Calculated properties

crystal, space group, case, observed, theory, result
MoMg₃O₆, R3, "magnesium-site gold (site 2 of 3), 8.33% Au-doped", -, r²SCAN, lattice constant a 5.157 Å; c lattice constant 13.93 Å; average distance from the impurity site to the 6 nearest atoms 2.231 Å; volumetric strain based on volume per atom 2.175 %
InPt₂ScSr, I4̄m2, "scandium-site zirconium, 1 of 5 replaced", -, r²SCAN, lattice constant a 4.370 Å; c lattice constant 12.00 Å; average distance from the impurity site to the 8 nearest atoms 2.917 Å; volumetric strain based on volume per atom 0.239 %
wurtzite MgTe, -, "tellurium-site silicon, 1 of 18 replaced", -, r²SCAN, lattice constant a 4.577 Å; c lattice constant 7.413 Å; average distance from the impurity site to the 4 nearest atoms 2.724 Å; volumetric strain based on volume per atom -0.552 %
NbLa₂O₅, I4/m, -, -, GGA-PBEsol, lattice constant a 8.919 Å; c lattice constant 6.119 Å
Al₂SiSe, I4̄2d, -, -, r²SCAN, lattice constant a 5.706 Å; c lattice constant 11.52 Å
Sr5Se4Te, I4/m, -, -, HSE, lattice constant a 10.05 Å; c lattice constant 6.374 Å; crystallographic density Dx 4.550 g/cm^3; mean nearest-neighbor separation 3.111 Å; separation of the closest pair of atoms 3.093 Å
ZnMg₂O₃, I4/mmm, "oxygen-site phosphorus (next to 2 Mg and 4 Zn), 1 of 15 replaced", -, r²SCAN, lattice constant a 3.021 Å; c lattice constant 13.18 Å; average distance from the impurity site to the 6 nearest atoms 2.309 Å; volumetric strain based on volume per atom 6.373 %
Ga₄Pt₃IrLa₂, C222, "gallium-site indium (site 3 of 3), 1 of 12 replaced", -, r²SCAN, lattice constant a 6.107 Å; unit cell dimension b 6.110 Å; c lattice constant 10.48 Å; average distance from the impurity site to the 5 nearest atoms 2.663 Å; volumetric strain based on volume per atom 1.517 %
Al₂GaAs₃, P6₃mc, "arsenic-site phosphorus (next to 4 Al), 1 of 24 replaced", -, r²SCAN, lattice constant a 3.997 Å; c lattice constant 19.73 Å; average distance from the impurity site to the 4 nearest atoms 2.401 Å; volumetric strain based on volume per atom -0.456 %
B20 PtAl, P213, "Ru substituting for Pt, 1 in 16", -, r²SCAN, lattice constant a 4.875 Å; average distance from the impurity site to the 7 nearest atoms 2.579 Å; volumetric strain based on volume per atom -0.212 %
K2NiF4-type Ca2SiO4, I4/mmm, "Lu substituting for Ca, 1 in 10", -, r²SCAN, lattice constant a 3.551 Å; c lattice constant 11.68 Å; average distance from the impurity site to the 9 nearest atoms 2.422 Å; volumetric strain based on volume per atom -0.496 %
Sb3GaSe6, Cmc21, "I substituting for Se (site 1 of 4), 1 in 24", -, rVV10, lattice constant a 11.51 Å; unit cell dimension b 14.29 Å; c lattice constant 6.968 Å; average nearest-neighbor distance at the doped site 2.750 Å; volumetric strain based on volume per atom 2.063 %
Al₃B₂As₅, Cm, "arsenic-site germanium (next to 2 Al and 2 B), 1 of 25 replaced", -, r²SCAN, lattice constant a 6.596 Å; unit cell dimension b 18.75 Å; c lattice constant 3.709 Å; average distance from the impurity site to the 4 nearest atoms 2.301 Å; volumetric strain based on volume per atom -0.030 %
Al3N2As, P3m1, -, -, r²SCAN, lattice constant a 3.373 Å; c lattice constant 16.83 Å
Ta2Se3, P21/m, -, "a = 6.495, b = 3.408, c = 9.206 Å (cell quoted from ICSD 42982, on the paper's own axes), density = 10.04 g/cm³ (Mo2S3 type, X-ray density, X-ray diffraction)", GGA-PBEsol, lattice constant a 6.511 Å; unit cell dimension b 3.360 Å; c lattice constant 9.130 Å; crystallographic density Dx 10.26 g/cm^3; mean nearest-neighbor separation 2.565 Å; conventional-cell β 103.8 °
Au5Sn, R32, "Re substituting for Au (next to 10 Au and 2 Sn), 1 in 20", -, r²SCAN, lattice constant a 5.159 Å; c lattice constant 14.25 Å; average distance from the impurity site to the 12 nearest atoms 2.903 Å; volumetric strain based on volume per atom -0.838 %
9R-RuBaO₃, R3̄m, "barium-site rubidium (site 1 of 2), 11.1% Rb-doped", -, r²SCAN, lattice constant a 5.755 Å; c lattice constant 21.56 Å; average distance from the impurity site to the 12 nearest atoms 2.940 Å; volumetric strain based on volume per atom 0.139 %
Co₆NbTi, P6̄m2, -, -, r²SCAN, lattice constant a 5.081 Å; c lattice constant 4.089 Å
Sr2MgAg, P4/mmm, "Sn substituting for Mg, 1 in 8", -, r²SCAN, lattice constant a 3.972 Å; c lattice constant 8.305 Å; average distance from the impurity site to the 14 nearest atoms 3.765 Å; volumetric strain based on volume per atom -0.840 %
Sc2HfIr3, P4/mmm, -, -, r²SCAN, lattice constant a 3.139 Å; c lattice constant 10.34 Å; crystallographic density Dx 13.78 g/cm^3; mean nearest-neighbor separation 2.784 Å; separation of the closest pair of atoms 2.783 Å
Pd8SnSb2, C2/m, -, -, r²SCAN, lattice constant a 14.78 Å; unit cell dimension b 4.159 Å; c lattice constant 6.422 Å; crystallographic density Dx 10.92 g/cm^3; mean nearest-neighbor separation 2.651 Å; conventional-cell β 110.7 °
SiO2, P6322, "Pt substituting for Si, 1 in 12", -, HSE, lattice constant a 4.986 Å; c lattice constant 8.770 Å; average distance from the impurity site to the 4 nearest atoms 1.917 Å; volumetric strain based on volume per atom -1.231 %
V₂MgO₆, C2/m, "oxygen-site selenium (5-fold site), 1 of 36 replaced", -, GGA-PBEsol, lattice constant a 10.18 Å; unit cell dimension b 3.401 Å; c lattice constant 6.999 Å; average distance from the impurity site to the 5 nearest atoms 2.609 Å; volumetric strain based on volume per atom 1.963 %
Sn₂InCu₂Ag₃, Pm, "silver-site gold (next to 2 Ag, 4 Cu, 2 In and 3 Sn), 1 of 12 replaced", -, r²SCAN, lattice constant a 5.986 Å; unit cell dimension b 4.310 Å; c lattice constant 5.885 Å; volumetric strain based on volume per atom 1.016 %